Calculated properties

Crystal	Space group	System	experimental value	Functional	Remark	Cell volume per atom [Å³/atom]
Ti2Pt2InSb	I-42d	-	-	PBEsol	-	19.5
BeZnTe2	R3m	-	-	PBEsol+D3(BJ)	-	24.0
TaMoB2	C2	-	-	PET-OMat-S (machine-learned potential)	-	10.9
LaCo2B2	I4/mmm	-	-	PBEsol	-	12.8
Ge5C	P-3m1	-	-	PET-OMAD-S (machine-learned potential)	-	18.9
Ba2MgZnGe2	P-4m2	-	-	SG4	-	26.3
BaRh2Zn	C2/m	-	-	HSE06	-	23.5
Sc3PdGa5	P-62m	-	-	r²SCAN	-	17.4
Y2ZnIn	P4/mmm	-2.4% uniaxial strain along [001]	-	HISS	-	24.4
AlB2N3	P3m1	at 10 GPa	-	LDA	-	7.0
CrRh2	Immm	-	-	PBEsol	not the ground state; doubtful	12.8
Ti3S3Se2Te	R3	-	-	rVV10	-	22.2
AlB2-type hafnium diboride	-	-	volume = 9.90 Å³/atom (diffraction)	HSE06	-	9.9
ScInCdSe3	Cmcm	-	-	TM	-	24.8
ScAgZnAl	F-43m	+2% biaxial strain in the (001) plane	-	PBEsol	-	16.8
ordered Hf0.25Zr0.75O2	P2/m	-	-	r²SCAN+D3(BJ)	-	12.7
RbAgAsCl6	C2	-	-	r²SCAN	-	31.3
Pb4PtS4Se	R-3m	-	-	r²SCAN	-	24.4
BaGa	C2/m	-	-	SOGGA11	doubtful	45.9
MoRuAu	Fmm2	-	-	N12	-	15.6
SrLa2HfO6	R-3	-	-	r²SCAN	-	15.9
Pb4Sn2SeSTe4	Cm	-	-	PET-OMat-S (machine-learned potential)	-	32.5
Sn2SiGe3	P3m1	-	-	PBEsol	-	26.1
ordered LaIn0.5Al0.5	P4/mmm	-	-	SCAN+rVV10	-	28.9
HgSnN2	I-42d	-	-	optB88-vdW	-	16.9
In2CoNiSb2	R3m	-	-	PBEsol	-	19.3
Ba3Sc2O7	I4/mmm	-	-	r²SCAN+rVV10	-	15.5
CdHgZnS3	P3m1	-	-	r²SCAN	-	23.6
fcc Ca	Fm-3m	+3% uniaxial strain along [111]	unstrained Ca (Fm-3m): volume = 43.34 Å³/atom (diffraction)	r²SCAN	-	44.1
SbAsTe3	Cm	-	-	rVV10	-	32.7
Sr3Ca3SnS8	R-3m	+1.5% uniaxial strain along [11-20]	-	r²SCAN	-	26.5
TaRu2Ag	I-4m2	-	-	r²SCAN	-	15.2